DFT results

With r²SCAN, corrected for spin-orbit coupling, we obtain for double perovskite barium zinc tungstate an E_form of -2.70 eV atom⁻¹.

Calculations on CsCl-type thallium monochloride with revPBE yield an E_form of -0.97 eV atom⁻¹. In experiments on TlCl (Pm-3m), the formation enthalpy is -204.1 kJ/mol (298 K).

With revTPSS, we obtain for zinc-blende BeS (F-43m) an E_form of -1.10 eV atom⁻¹. Experimentally, BeS (F-43m) has a formation enthalpy of -55.8 kcal/mol, or -1.21 eV/atom (298 K).

Calculations on cobalt(II,III) sulfide (Fd3̄m, No. 227) with rev-vdW-DF2 yield an E_form of -0.54 eV atom⁻¹. In the lab, it shows a formation enthalpy of -359.2 kJ/mol (298 K).

With r²SCAN+D4, we obtain for rock-salt strontium monoxide an E_form of -3.02 eV atom⁻¹. When SrO (Fm-3m) is measured, the formation enthalpy is -592 kJ/mol (298 K).

With LAK, we obtain for Pd2In3 (P-3m1) an E_form of -0.50 eV atom⁻¹. Experiment gives it a formation enthalpy of -285 kJ/mol (300 K, high-temperature direct drop calorimetry).

Calculations on cesium hexaiodotellurate(IV) (Fm3̄m, No. 225) with r²SCAN+D4 yield an E_form of -0.94 eV atom⁻¹.

With B3LYP, we obtain for orthorhombic germanium(II) sulfide an E_form of -0.28 eV atom⁻¹. In experiments on it, the formation enthalpy is -69 kJ/mol, or -0.358 eV/atom (orthorhombic).

Calculations on KCu3S2 (C2/m) with DFT-r2SCAN yield an E_form of -0.57 eV atom⁻¹.

With DFT-PBEsol, we obtain for intermetallic HoPt₂ (Fd3̄m, No. 227) an E_form of -1.12 eV atom⁻¹.

Calculations on tetraboron carbide (Cm, No. 8) with MS2 yield an E_form of -0.12 eV atom⁻¹. Measurements on B4C (R-3m) find a formation enthalpy of -71 kJ/mol (298 K).

With revTPSS, we obtain for HgCr2S4 (Fd-3m) an E_form of -0.60 eV atom⁻¹.

With revPBE+D3, we obtain for zinc-blende gallium mononitride an E_form of -0.51 eV atom⁻¹. In experiments on GaN (P63mc), the formation enthalpy is -37.7 kcal/mol, or -0.817 eV/atom (N2 equilibrium pressure).

Calculations on cesium holmium zinc telluride (CsHoZnTe₃) (Cmcm, No. 63) with PBE0 yield an E_form of -1.31 eV atom⁻¹.

Calculations on stannite-type copper cadmium tin selenide with optB88-vdW yield an E_form of -0.36 eV atom⁻¹.

Calculations on Swarts reagent (Ama2, No. 40) with revPBE+D3 yield an E_form of -2.23 eV atom⁻¹. When it is measured, the formation enthalpy is -916 kJ/mol (298 K).

Calculations on layered perovskite lanthanum dititanate (P2₁, No. 4) with optB86b-vdW yield an E_form of -3.56 eV atom⁻¹.

With DFT-PBEsol, we obtain for cubic perovskite rubidium calcium trifluoride an E_form of -3.46 eV atom⁻¹.

Calculations on cubic vacancy-ordered double perovskite rubidium hexaiodotellurate(IV) with DFT-PBE yield an E_form of -0.78 eV atom⁻¹.

With r²SCAN+rVV10, we obtain for intermetallic YFe₃ (R3̄m, No. 166) an E_form of 0.01 eV atom⁻¹.

Calculations on Nb2AlC MAX phase (P63/mmc) with DFT-r2SCAN yield an E_form of -0.60 eV atom⁻¹.

With DFT-HSE06, we obtain for silver molybdenum oxide (Ag₆Mo₁₀O₃₃) (P1̄, No. 2) (remark: it relaxed far from the starting structure) an E_form of -1.57 eV atom⁻¹.

Calculations on CaB3O3(OH)5·4H2O (P21/c) with revPBE+D3 yield an E_form of -1.51 eV atom⁻¹.

Calculations on calcium metagermanate perovskite (Pnma, No. 62) with HSEsol yield an E_form of -2.43 eV atom⁻¹. Experimentally, CaGeO3 (P-1) has a formation enthalpy of -1280 kJ/mol (298 K, thermochemical tables).